Calculations on MnFePt [Imm2] with PBEsol (remark: not the ground state) yield a cell volume per atom of 13.0 Å³/atom.

With LDA, we obtain for Tl2HgSiSe4 [I-42m] a cell volume per atom of 25.3 Å³/atom.

With PBEsol, we obtain for Föppl-structure LiO (+1.6% (0001) biaxial strain) a cell volume per atom of 8.2 Å³/atom. When unstrained LiO (P63/mmc) is measured, the volume is 8.47 Å³/atom (diffraction).

Calculations on GeSi2 [I-4m2] with PBEsol yield a cell volume per atom of 20.8 Å³/atom.